First-principles data

Crystal & Symmetry & System & Functional & Result & lab value \\
\hline
trigonal In₄TeSeS₂ & P3m1, #156 & - & PBE+D3(BJ) & unit-cell parameter a 4.033 Å; unit-cell parameter c 33.21 Å; mass per unit volume 5.181 g/cc; nearest-neighbor distance averaged over all atoms 2.649 Å; minimum first-shell coordination distance d_min of In 2.567 Å; distance from In to its farthest first-shell neighbor 2.807 Å & - \\
Ge2SbGaTe5 & P3m1 & -2.4% biaxial strain in the (0001) plane & rev-vdW-DF2 & unit-cell parameter a 4.094 Å; unit-cell parameter c 17.19 Å; mass per unit volume 6.486 g/cc; nearest-neighbor distance averaged over all atoms 2.901 Å; minimum first-shell coordination distance d_min of Te 2.750 Å; distance from Te to its farthest first-shell neighbor 3.164 Å & - \\
TlSe-type TlInTe₂ & - & under biaxial strain of +1% in the (110) plane & DFT-LDA & unit-cell parameter a 8.286 Å; unit-cell parameter c 7.107 Å; mass per unit volume 7.820 g/cc; nearest-neighbor distance averaged over all atoms 2.979 Å; minimum first-shell coordination distance d_min of Te 2.807 Å; distance from Te to its farthest first-shell neighbor 2.812 Å & unstrained TlInTe2 (tetragonal TlSe-type (B37), I4/mcm): a = 8.48, c = 7.189 Å (powder, X-ray diffraction) \\
rhombohedral Ta₆NbC₇ & R-3m, #166 & under 9 GPa pressure & DFT (PBEsol) & unit-cell parameter a 3.117 Å; unit-cell parameter c 53.43 Å; mass per unit volume 13.99 g/cc; nearest-neighbor distance averaged over all atoms 2.201 Å; minimum first-shell coordination distance d_min of Nb 2.211 Å; distance from Nb to its farthest first-shell neighbor 2.211 Å & - \\
ZrTa3Si4 & Pmm2 & - & DFT-LDA & unit-cell parameter a 3.384 Å; unit cell dimension b 7.839 Å; unit-cell parameter c 4.796 Å; mass per unit volume 9.741 g/cc; nearest-neighbor distance averaged over all atoms 2.629 Å & - \\
Ge2N2O & Cmc21 & +1% biaxial strain in the (001) plane & DFT (PBE) & unit-cell parameter a 9.554 Å; unit cell dimension b 5.908 Å; unit-cell parameter c 5.182 Å; mass per unit volume 4.298 g/cc; nearest-neighbor distance averaged over all atoms 1.819 Å; minimum first-shell coordination distance d_min of O 1.797 Å & Ge2N2O (Cmc21): a = 9.312, b = 5.755, c = 5.105 Å (diffraction, on the paper's own axes) \\
tetragonal Cd₂HgBr₃I₃ & I-4m2, #119 & - & PBE+D3(BJ) & unit-cell parameter a 4.863 Å; unit-cell parameter c 25.41 Å; mass per unit volume 5.780 g/cc; nearest-neighbor distance averaged over all atoms 2.902 Å; minimum first-shell coordination distance d_min of Br 2.849 Å; distance from Br to its farthest first-shell neighbor 3.439 Å & - \\
Ag2FeMn3O8 & Pmc21 & - & PBE+U & unit-cell parameter a 2.955 Å; unit cell dimension b 10.93 Å; unit-cell parameter c 9.489 Å & - \\